First-principles data

Compound  Symmetry  Functional  Volume [Å³ per atom]  lab value
Ca1 P4 Si2 Zn1  No. 7  r2SCAN  21.3  -
Bi1 Mn1 O6 Os1  No. 149  r2SCAN+U  12.4  -
KCoH3  Pm-3m  r2SCAN  9.6  -
anhydrous lithium hydroxide  No. 26  r2SCAN+rVV10  7.5  LiOH (P4/nmm): volume 9.08 Å³/atom (diffraction)
glaserite tripotassium sodium disulfate  -  r2SCAN  14.4  volume 14.59 Å³/atom (diffraction)
Ba2 Cu4 La2 O9  No. 38  r2SCAN  14.1  -
Fe3 Na1 O6  No. 146  r2SCAN  10.0  -
Ca2 K4 Sb2 Te1  No. 139  r2SCAN+rVV10  40.9  -
In1 Ni2 Sb1 Zr2  No. 122  PBE  19.4  -
KTiCuAs2  I-4m2  r2SCANh  22.9  -
Co5 Lu1  No. 216  r2SCAN  13.1  -
zinc-blende CuCl  F-43m  r2SCAN  19.2  volume 19.90 Å³/atom (diffraction)